We ran rev-vdW-DF2 on SbSc$_3$Se$_6$ (space group P2$_1$/m) and found that its computed smallest direct gap is 0.983 eV.

When C$_2$Cu$_2$N$_2$SeTe (space group P3m1) is calculated with PBEsol, the computed smallest direct gap is 1.169 eV.

When HI$_2$Lu (space group P6$_3$/mmc) is calculated with HSE06+D3(BJ), the computed smallest direct gap is 4.033 eV.

We ran DD-r²SCANH on α-Si3N4 (space group P31c) (+3.6% shear strain between [0001] and [11-20]) and found that its computed smallest direct gap is 7.166 eV. As measured, unstrained Si3N4 (P31c) has an optical gap of 5.6 eV (powder, diffuse reflectance edge).

We ran HSE06 on Ga5AlAs4Sb2 (space group P3m1) (-2.4% biaxial strain in the (0001) plane) and found that its computed smallest direct gap is 0.547 eV.

We ran PBEsol on HfO$_6$Pd$_2$ (space group P-31m) and found that its computed smallest direct gap is 1.146 eV.

We ran HSE06 on Ba$_2$O$_6$TeZn (space group R-3m) and found that its computed smallest direct gap is 4.049 eV.

When CaPb2SnTe3S (space group Pm) is calculated with HSE06, the computed smallest direct gap is 1.185 eV and the hole mass (harmonic mean over directions) is 0.155 m_e.

We ran LDA on H2AlCl5 (space group P1, #1) and found that its computed smallest direct gap is 5.342 eV.

When scandia (space group R-3c) is calculated with GW (G₀W₀@r²SCAN), the computed smallest direct gap is 6.771 eV. As measured, Sc2O3 (cubic, Ia-3) has a band gap of 6.0 eV.

We ran PBEsol on In$_6$O$_{12}$W (space group R-3) (+1.5% biaxial strain parallel to (11-20), zero out-of-plane strain) and found that its computed smallest direct gap is 1.926 eV.

When Ag$_2$AsF$_5$O (space group Imm2) (-1% (001) biaxial strain) is calculated with LAK, the computed smallest direct gap is 1.854 eV.

We ran HSE06+D3(BJ) on CH$_8$N$_4$O$_4$Se (space group P-1) (with the lattice vectors of CH$_8$N$_4$O$_4$S) and found that its computed smallest direct gap is 6.164 eV.

We ran revPBE0 on Mg$_5$S$_8$Zn$_3$ (space group Pm) and found that its computed smallest direct gap is 4.737 eV.

When carbon diselenide (space group Pnma) is calculated with GW (G₀W₀@HSE06), the computed smallest direct gap is 4.267 eV.

We ran HSE06 on Al$_3$As$_2$GaP$_2$ (space group Amm2) (-2.4% (010) biaxial strain) and found that its computed smallest direct gap is 1.734 eV, its energy relative to the unstrained cell is 13.80 meV/atom and its mean in-plane stress, positive in tension is -4.317 GPa.

When InS$_2$Sb$_3$Te$_4$ (space group Pm) is calculated with HSE06+D3, the computed smallest direct gap is 1.079 eV.

We ran vdW-DF3-opt1 on tetragonal tungsten(VI) oxide (space group P4/ncc) and found that its computed smallest direct gap is 1.177 eV. Experiment gives WO3 (P21/c) a smallest direct gap of 3.5 eV (direct optical gap, photoelectrochemical).

We ran PBEsol+D3 on BaCa$_3$O$_4$ (space group Cmmm) (P = 6 GPa) and found that its computed smallest direct gap is 2.603 eV.

We ran PBEsol0 on LiNaS$_2$Zn (space group I-4m2) and found that its computed smallest direct gap is 3.839 eV. Experimentally, LiNaS2Zn (alloy, P-3m1) has a band gap of 3.41 eV (UV-Vis transmission).

When C$_4$MnNS$_5$ (space group C2/c) is calculated with HSE06+D3(BJ), the computed smallest direct gap is 2.022 eV and the hole mass (harmonic mean over directions) is 2.715 m_e.

We ran HSE06+D3(BJ) on CFI$_3$ (space group Pnma) and found that its computed smallest direct gap is 2.854 eV.

When C$_8$H$_2$F$_4$Se$_4$ (space group C2/m) (P = 4.5 GPa) is calculated with LDA, the computed smallest direct gap is 1.119 eV.

We ran AM05 on HfO$_8$SiTi$_2$ (space group Pmmn) (with the lattice vectors of HfSn$_2$SiO$_8$) and found that its computed smallest direct gap is 1.463 eV.